DFT results

[r2SCAN] Mn3SiN (I4/mcm, No. 140): cell volume per atom = 11.4 Å3/atom
[r2SCAN] Ir4Si5 (P2_1/m, No. 11): cell volume per atom = 14.5 Å3/atom
[PBEsol] C49 HfSi2 (Cmcm): cell volume per atom = 15.9 Å3/atom; vs experimental value: volume = 16.23 Å³/atom (diffraction)
[r2SCAN+rVV10] LiBi3S5 (C2/m, No. 12): cell volume per atom = 23.9 Å3/atom
[r2SCAN] chalcopyrite CuGaSe2: cell volume per atom = 21.8 Å3/atom; vs experimental value: volume = 21.76 Å³/atom (293 K, diffraction)
[r2SCAN] BaPdSn (P21/c): cell volume per atom = 29.3 Å3/atom
[revTPSS] Ta2Co6B (Fm-3m, No. 225): cell volume per atom = 10.9 Å3/atom
[r2SCAN] Sr2RhC2 (P-3m1, No. 164): cell volume per atom = 21.0 Å3/atom
[r2SCAN] Li6Sr2Mg (P-3m1, No. 164): cell volume per atom = 28.9 Å3/atom
[r2SCAN] stannite CuZn2GaSe4 (I-42m, No. 121): cell volume per atom = 22.3 Å3/atom
[r2SCAN] PdAuPb4 (P4/nbm): cell volume per atom = 25.1 Å3/atom
[r2SCAN] ScHf3 (Pm-3m, No. 221): cell volume per atom = 22.7 Å3/atom
[r2SCAN] Y2SiSe (Cmcm, No. 63): cell volume per atom = 22.9 Å3/atom
[r2SCAN+U] elpasolite Rb2KFeF6: cell volume per atom = 17.5 Å3/atom; vs experimental value: volume = 17.44 Å³/atom (293 K, diffraction)
[r2SCAN+rVV10] CsCu3TiSe4 (P21/m): cell volume per atom = 24.0 Å3/atom
[PBEsol] Sc5Nb2C7 (Cmmm): cell volume per atom = 12.9 Å3/atom